DFT results

According to PBEsol, Al$_8$O$_8$TeSe$_3$ in C2/m (at 7.5 GPa) has a lattice constant a of 9.934 Å, a lattice constant b of 9.935 Å, a lattice constant c of 6.404 Å, a density of 4.050 g/cm³, a mean distance to the nearest neighbour of 1.957 Å and a shortest distance from O to its first shell of neighbours of 1.879 Å.

At the LDA level, Pb3ZrTi2O9 in P4/mmm shows a lattice constant a of 3.985 Å, a lattice constant c of 11.84 Å, a density of 8.414 g/cm³ and a mean distance to the nearest neighbour of 2.111 Å.

According to r2SCAN+D3(BJ), orthorhombic SiSe$_2$ has a lattice constant a of 5.953 Å, a lattice constant b of 9.655 Å, a lattice constant c of 5.840 Å, a density of 3.681 g/cm³, a mean distance to the nearest neighbour of 2.281 Å and a shortest distance from Si to its first shell of neighbours of 2.281 Å. Experiment gives SiSe2 (Ibam) a = 6.003 Å (quoted from Pearson's Handbook, on the paper's own axes) and a density of 3.65 g/cm³.

According to r²SCAN, CsCl-type RhAl (at 12 GPa) has a lattice constant a of 2.929 Å, a density of 8.585 g/cm³, a mean distance to the nearest neighbour of 2.536 Å, a shortest distance from Rh to its first shell of neighbours of 2.536 Å, a longest distance from Rh to its first shell of neighbours of 2.536 Å and a change in volume of -4.848 %. In the lab, RhAl (CsCl type, Pm-3m) at ambient pressure shows a = 2.986 Å. In the lab, RhAl (Pm-3m) at ambient pressure shows a density of 8.1 g/cm³ (X-ray).

According to r²SCAN, Lu$_2$TaNbO$_8$ in Immm (+1.2% uniaxial strain along [001]) has a lattice constant a of 6.386 Å, a lattice constant b of 6.853 Å, a lattice constant c of 7.116 Å, a density of 8.018 g/cm³, a mean distance to the nearest neighbour of 2.015 Å and a shortest distance from Ta to its first shell of neighbours of 1.953 Å.

At the PBE level, ZrTa$_2$Nb$_3$N$_6$ in C2/m (at 8 GPa) shows a lattice constant a of 13.58 Å, a lattice constant b of 3.113 Å, a lattice constant c of 6.246 Å, a density of 10.52 g/cm³, a mean distance to the nearest neighbour of 2.184 Å and a shortest distance from Ta to its first shell of neighbours of 2.171 Å.

At the PBEsol level, LaVO$_3$ in R$\bar{3}$c shows a lattice constant a of 5.536 Å, a lattice constant c of 13.21 Å, a density of 6.756 g/cm³, a mean distance to the nearest neighbour of 2.060 Å, a shortest distance from V to its first shell of neighbours of 1.975 Å and a longest distance from V to its first shell of neighbours of 1.975 Å.

At the PBEsol level, GaAlP$_2$ in R3m shows a lattice constant a of 3.858 Å, a lattice constant c of 18.90 Å, a density of 3.245 g/cm³, a mean distance to the nearest neighbour of 2.361 Å, a shortest distance from Ga to its first shell of neighbours of 2.361 Å and a longest distance from Ga to its first shell of neighbours of 2.362 Å.